First-principles data

Measurements on Mg0.5Zn0.5O (alloy) find a band gap of 4.5 eV (film, metastable solid solution). optB88-vdW predicts that the (010) surface of MgZnO2 (Cm) (8.3 Å film) has a calculated band gap of 2.2 eV. Measurements on bulk TiO2 (rutile, P42/mnm) find a band gap of 3.03 eV. DFT-PBE gives the (100) facet of rutile (TiO$_2$) (9.2 Å film) a calculated band gap of 2.3 eV. HSE06@PBE gives Te$_8$S(100) (C2) (11.0 Å film) (remark: doubtful: the k-points may have missed a band edge, or a crossing of bands) a calculated band gap of 1.3 eV. Measurements on bulk HgTe (F-43m) find a band gap of 0.0 eV (300 K). DFT (LDA) gives the (110) surface of HgTe (F-43m) (11.8 Å film) a calculated band gap of 0.3 eV. When ZnIn2Se4 (phase not stated) is measured, the band gap is 1.82 eV (single crystal, photoelectric measurements). HSE06@PBE predicts that ZnIn2Se4 (Aem2) has a calculated band gap of 1.7 eV. DFT-HSE06 gives ScAlN$_2$(110) (P4/mmm) (6.4 Å film) a calculated band gap of 2.4 eV. RPBE gives a two-dimensional (2D) nanosheet of Al$_2$PN a calculated band gap of 1.0 eV. PBEsol+U gives a sheet of WMoS4 a calculated band gap of 1.8 eV. WC predicts that CoNiAl$_2$(100) (P2$_1$) (13.7 Å film) has a calculated band gap of 0.0 eV. DFT-PBE gives a (100)-oriented slab of RhGe (about 9 Å thick, with As for the outermost Ge) a calculated band gap of 0.0 eV. In experiments on bulk BaS (Fm-3m), the band gap is 4.0 eV. DFT-PBEsol predicts that BaS(11$\bar{2}$0) (P6$_3$/mmc) (6.6 Å film) has a calculated band gap of 1.5 eV. HSE06@PBE predicts that Al$_2$PAs(11$\bar{2}$0) (R3m) (7.9 Å film) has a calculated band gap of 1.9 eV. When GaAs0.6P0.4 (alloy, F-43m) is measured, the band gap is 1.91 eV (300 K). HSEsol gives Ga$_5$P$_2$As$_3$ (R3m) a calculated band gap of 1.7 eV. DFT-HSE06 gives LiNbO2 (P63/mmc) a calculated band gap of 2.4 eV. DFT-PBEsol gives zinc-blende GaBi(110) (F$\bar{4}$3m) (9.0 Å film) (remark: doubtful: the gap is so narrow that the bands may be crossed or inverted) a calculated band gap of 0.1 eV. As measured, bulk PtFe (P4/mmm) has a band gap of 0 eV (metallic, no gap). DFT-PBEsol gives PtFe(10$\bar{1}$0) (R$\bar{3}$m) (4.7 Å film) a calculated band gap of 0.0 eV. DFT-HSE06 predicts that SnGeTe$_2$(010) (Cm) (4.3 Å film) has a calculated band gap of 0.9 eV. Measurements on bulk Bi2Te2S (R-3m) find a band gap of 0.22 eV (polycrystal, from the Seebeck coefficient against temperature). GLLB-SC gives a sheet of Bi2Te2S (R3m) (2 layers) a calculated band gap of 1.1 eV. DFT-PBEsol gives a (001) film of WNbSi4 (about 12 Å thick) a calculated band gap of 0.0 eV. DFT-r2SCAN predicts that TaNbO$_5$ (P2/m) has a calculated band gap of 3.1 eV. WC gives HfZrN2O (Cm) a calculated band gap of 1.7 eV. HSE06@PBE predicts that Ge$_5$SiAsP$_5$ (Cm) has a calculated band gap of 0.7 eV. Measurements on Rb3Sb (cubic, Li3Bi type, Fm-3m) find a band gap of 1.0 eV (p-type). HSE06@PBE gives Na3As-type Rb$_3$Sb(0001) (22.3 Å film) a calculated band gap of 0.7 eV. WC predicts that Na2CoAlO4 (C2/m) has a calculated band gap of 1.2 eV. GLLB-SC predicts that MgCd$_2$SeTe$_2$(11$\bar{2}$0) (P3m1) (4.5 Å film) has a calculated band gap of 3.9 eV. DFT-PBEsol predicts that Si$_2$GeC (I2$_1$2$_1$2$_1$) has a calculated band gap of 0.7 eV. Measurements on HfO2 (phase not stated) find a band gap of 5.8 eV. BLYP gives rutile HfO$_2$ a calculated band gap of 4.0 eV. HSE06@PBE predicts that MgCdZn$_4$S$_4$Se$_2$ (C222) has a calculated band gap of 2.6 eV. PW91 gives CdHgS$_2$(11$\bar{2}$0) (P3m1) (8.3 Å film) a calculated band gap of 1.5 eV. DFT-r2SCAN predicts that the (110) surface of HfTiN2 (P4/mmm) (4.3 Å film) has a calculated band gap of 0.0 eV. Experimentally, Ga0.75Al0.25As (alloy, F-43m) has a band gap of 1.81 eV (film, 300 K, direct, reflectivity). WC gives the (11-20) surface of Ga3AlAs4 (P3m1) (4.0 Å film) a calculated band gap of 1.9 eV. DFT-PBEsol predicts that GaIn$_3$O$_6$ (R3) has a calculated band gap of 1.3 eV.